At the r2SCAN0 level, Ba1 Cl1 F15 Pd7 (space group Pm) shows a largest atom-resolved magnetic moment of 1.50 Bohr magnetons, a saturation magnetization of 0.06 T and an energy of the lowest non-ferromagnetic order relative to the ferromagnetic state of -53 meV per magnetic atom.

At the r2SCAN+rVV10 level, In3 K3 Rh9 Sn8 (space group R-3m) (without spin polarization) shows a formation enthalpy of -0.4 eV per atom.

At the HSE06 hybrid DFT level, Ba1 In3 Mo11 Nb1 S12 (space group Pm) shows a calculated band gap of 0.3 eV.

According to r2SCAN meta-GGA, Mn1 Ni2 (space group I41/amd) has a modulus of rigidity of 85 GPa and a modulus of elasticity of 220 GPa.

According to r2SCAN+rVV10, V3Ru8Al3Sn2 (space group Pm-3m) has a K0 of 248 GPa.

At the r2SCAN meta-GGA level, the (011) surface of La5Al3Ti3O18 (space group P-1) shows an E_vac − E_VBM of 6.4 eV.

According to r2SCAN meta-GGA, Hf1 O5 Sc2 (space group Cmcm) has a high-frequency relative permittivity of 3.88, a minimum optical phonon frequency at q = 0 of 90 cm-1 and a highest zone-centre phonon wavenumber with the longitudinal-optical (LO) correction of 829 cm-1.

At the r2SCAN+U level, Cu1 O2 Y1 (space group P21/m) shows a calculated band gap of 2.1 eV. Experimentally, Cu1 O2 Y1 (phase not stated) has an optical gap of 3.5 eV.

At the r2SCAN meta-GGA level, MgTiTeO6 (space group P42nm) shows a calculated density of 5.08 g cm⁻³, a decomposition energy (negative if stable) of -19 meV atom⁻¹ and an E_coh per atom of 5.17 eV per atom.

At the G0W0 with spin-orbit coupling level, Bi4 O7 (space group P-1) shows a calculated band gap of 2.4 eV. Measurements on it find a band gap of 1.89 eV (optical gap quoted from earlier work).

According to r2SCAN meta-GGA, Cu13 La1 (space group Fm-3c) has a V/N of 13 Å³ per atom.

According to r2SCAN meta-GGA, Si1 Sr1 Zn1 (space group P63/mmc) has a formation enthalpy of -0.5 eV per atom.